DFT (PBEsol) run on RbAcS2 (space group P6_3/mmc) finished: c13 = 20.34 GPa, c33 = 54.09 GPa, c44 = 16.78 GPa, Poisson's ratio (Hill) = 0.270, speed of sound (longitudinal, polycrystalline) = 3.579 km/s, S-wave velocity of the polycrystalline material = 2.009 km/s
r2SCAN meta-GGA run on Ti2HgI4 (space group C2/m) finished: maximum zone-centre vibrational frequency of the computational cell = 272.6 cm-1
PET-OMat-S (machine-learned potential) run on MgPb2Fe2S5 (space group R3m) finished: formation energy = -0.45 eV/atom
HSE06 hybrid DFT run on LaAuCuGa (space group R3m), at the lattice parameters of LaNiCuGa finished: calculated E_gap = 0.00 eV
r2SCAN meta-GGA run on CuRh2 (space group P-3m1) (remark: doubtful) finished: bulk resistivity at room temperature = 6.9 μΩ cm
PET-OMAD-S+D3(BJ) (machine-learned potential) run on wurtzite MgTe (space group P63mc), -0.75% biaxial strain in the (0001) plane finished: atomic volume = 31.8 Å^3/atom; vs measured: unstrained MgTe (P63mc): volume = 33.00 Å³/atom (diffraction)
DFT (PBEsol) run on K3AuSe2 (space group R-3c) (remark: without LO-TO splitting) finished: highest-frequency Γ mode without LO–TO splitting = 241 cm-1
SevenNet-0 (machine-learned potential) run on MgInBr2Cl (space group P4/mmm), +3% strain along the [110] axis, no transverse cell relaxation finished: lowest zone-centre optic mode frequency (negative when imaginary) = -50.62 cm-1
r2SCAN meta-GGA run on BaB2GeO6 (space group R-3), -1.5% uniaxial deformation along [0001] finished: average lateral strain = 0.356 %
PBEsol on HSE06 bands with spin–orbit coupling run on Al2CO (space group P-4m2) finished: isotropic average of the electron mobility at T = 300 K = 511.9 cm2/V·s, electron mobility (⊥ c, 300 K) = 313.0 cm2/V·s, c-axis electron mobility at 300 K = 909.6 cm2/V·s, 300 K electron mobility averaged within the strain plane = 313.0 cm2/V·s, electron mobility μ⊥ (perpendicular to the strained plane, T = 300 K) = 909.6 cm2/V·s, hole mobility μh at 300 K (averaged over directions) = 61.64 cm2/V·s
DFT-LDA run on Ti2TaSi2 (space group P4/mbm) finished: density of states N(E) averaged over approximately EF ± 0.2 eV = 0.427 states/eV per atom
HSE06+D3 run on RuO4 (space group C2/c), at 6 GPa finished: atomic volume = 12.6 Å^3/atom
PBE0 run on AgGaSe2 (space group I-42d), at the lattice parameters of AgGaS2 finished: calculated E_gap = 2.50 eV; vs measured: unstrained AgGaSe2 (I-42d): band gap = 1.83 eV
PBE0-1/3+SOC run on In2GaAsSb2 (space group P3m1) finished: calculated lowest direct band-gap energy E_dir = 0.884 eV
MACE-MPA-0 (machine-learned potential) run on AgInGeSe4 (space group I-4), +1.5% uniaxial deformation along [001] finished: E(ε) − E(0) = 0.551 meV atom⁻¹, σ_uniaxial (tensile > 0) = 0.440 GPa
DFT-LDA run on B2Al2P3As (space group P3m1) (remark: doubtful) finished: static relative permittivity = 11.1
r2SCAN meta-GGA run on HfZrV10 (space group C2/m), +0.8% biaxial strain in the (001) plane finished: lowest zone-centre optic mode frequency (negative when imaginary) = -108.8 cm-1
Hartree-Fock run on K2Li4BiAs (space group Pmm2) finished: S-wave velocity of the polycrystalline material = 1.929 km/s, Debye temperature ΘD from the average sound velocity = 208.2 K
r2SCAN meta-GGA run on PbSnZn2Te4 (space group I-4) finished: atomic volume = 36.2 Å^3/atom
DFT (PBEsol) run on In5AsSb4 (space group R3m), at the lattice parameters of Ga5AsSb4 (remark: without LO-TO splitting) finished: highest-frequency Γ mode without LO–TO splitting = 255 cm-1
DFT (PBEsol) run on CeCuGe (space group P6_3/mmc), biaxially strained by -1.6% in the (0001) plane finished: lattice constant a = 4.133 Å, unit-cell parameter c = 7.911 Å, D_calc = 7.842 g cm⁻³, average nearest-neighbor distance = 2.624 Å, min. Ce–1NN distance = 3.099 Å, longest Ce bond length in the first coordination shell = 3.099 Å; vs measured: unstrained CeCuGe (P63/mmc): a = 4.302, c = 7.919 Å (diffraction)
MACE-MPA-0 (machine-learned potential) run on MgLa2Y (space group P4mm), -0.8% biaxial strain in the (001) plane finished: atomic volume = 32.5 Å^3/atom
HSE06 hybrid DFT run on CsAt (space group Pm-3m) finished: atomic volume = 53.3 Å^3/atom
AM05 run on In5P4As (space group I-4m2) (remark: doubtful: it includes the strain energy of another functional's geometry) finished: formation energy = -0.21 eV/atom
PBEsol+SOC run on TaNiCu4 (space group F-43m) finished: density of states N(E) averaged over approximately EF ± 0.4 eV = 0.492 states/eV per atom
r2SCAN meta-GGA run on Hg3ZnTe4 (space group Pm), -3.6% uniaxial strain along [100], other dimensions held (remark: doubtful: the gap is so narrow that the bands may be crossed or inverted) finished: calculated E_gap = 0.14 eV
DFT (PBEsol) run on Mo2NbSb (space group P4_2/mmc) finished: density of states N(E) averaged over approximately EF ± 0.2 eV = 0.540 states/eV per atom, Hill-averaged shear modulus GH = 107.3 GPa, Young's modulus (Voigt–Reuss–Hill average) = 277.2 GPa, c11 = 412.0 GPa, c12 = 133.5 GPa, c13 = 134.1 GPa
SevenNet-l3i5 (machine-learned potential) run on KCuF2 (space group R-3m) finished: lowest zone-centre optic mode frequency (negative when imaginary) = 115.8 cm-1
HSE06 hybrid DFT run on In3AlP3Sb (space group R3m), strained +1.12% in shear between [0001] and [11-20] finished: calculated lowest direct band-gap energy E_dir = 0.158 eV
HSE06 hybrid DFT run on Sn2Si2CGe3 (space group Amm2), -4.5% strain along the [001] axis, no transverse cell relaxation finished: calculated E_gap = 0.00 eV
r²SCAN+rVV10+SOC run on La2Zn2Sn (space group Immm) finished: atomic volume = 25.2 Å^3/atom
SevenNet-l3i5 (machine-learned potential) run on MgLa3O (space group Pm-3m) finished: lowest zone-centre optic mode frequency (negative when imaginary) = 51.13 cm-1